With r²SCAN+U+rVV10, we obtain for RbMgMnCl5 (space group C2/c) an average volume per atom of 26.8 Å3/atom. Calculations on Sr2SnS4 (space group P2_1/c) with r²SCAN+rVV10 yield an average volume per atom of 26.0 Å3/atom. In experiments on Sr2SnS4 (Ama2), the volume is 26.61 Å³/atom (diffraction). With r²SCAN+rVV10, we obtain for Cs2PbCuCl5 (space group Cmc2_1) an average volume per atom of 30.6 Å3/atom. With r2SCAN meta-GGA, we obtain for Remeika phase Sr3Rh4Sn13 an average volume per atom of 24.0 Å3/atom. Experiment gives Sr3Rh4Sn13 (Pm-3n) a volume of 23.54 Å³/atom (diffraction). With r2SCAN meta-GGA, we obtain for NaGaOS (space group Pmc21) an average volume per atom of 18.2 Å3/atom. Calculations on HgRh2S4 (space group Fd-3m) with r2SCAN meta-GGA yield an average volume per atom of 19.0 Å3/atom. Calculations on Ti2N2S (space group P6_3/mmc) with r2SCAN meta-GGA yield an average volume per atom of 12.0 Å3/atom. Calculations on RbKMnF6 (space group F-43m) with r²SCAN+U yield an average volume per atom of 16.0 Å3/atom. Calculations on La4Mg5 (space group I4/mmm) with r2SCAN meta-GGA yield an average volume per atom of 30.4 Å3/atom. Calculations on CaSc2Pd4Ge4 (space group Immm) with r2SCAN meta-GGA yield an average volume per atom of 17.6 Å3/atom. With r2SCAN meta-GGA, we obtain for Y2FeIrGa4 (space group Amm2) an average volume per atom of 18.0 Å3/atom. With r2SCAN meta-GGA, we obtain for Fe3Rh2 (space group P4/mmm) an average volume per atom of 13.1 Å3/atom.